compound  space group  case  observed  functional  result
chalcopyrite copper indium ditelluride  -  uniaxial strain ε = -2.25% along [001]  unstrained CuInTe2 (I-42d): band gap = 1.0 eV  HSE06  computed band gap 1.02 eV
Sn3Br4I2  P-3m1  -  -  rev-vdW-DF2  hole conductivity effective mass (directional harmonic mean) 1.231 m₀
K2CaPbI6  Fm-3m  -  -  PBEsol  cell volume per atom 46.7 A^3/atom
FeCo2Pt3  Cm  -  -  PBEsol  cell volume per atom 13.2 A^3/atom
Ni2MnSb  P42/mmc  -  Ni2MnSb (Fm-3m): volume = 13.50 Å³/atom (diffraction)  PET-OMat-S (machine-learned potential)  cell volume per atom 14.4 A^3/atom
Mg3Pt2Cd2  R-3m  at the lattice parameters of Mg3Pt2In2  -  HSE06  elastic constant C33 105.8 GPa; elastic constant C44 19.82 GPa; ν_VRH 0.392; polycrystalline longitudinal elastic wave velocity v_l 3.592 km/s; S-wave velocity of the polycrystalline material 1.514 km/s; θ_D from the mean sound velocity 190.5 K
NbIrCo  P63/mmc  -  -  LDA  computed band gap 0.00 eV
BeHgZn8Se6Te4  C2  -  -  r2SCAN  hole conductivity effective mass (directional harmonic mean) 0.257 m₀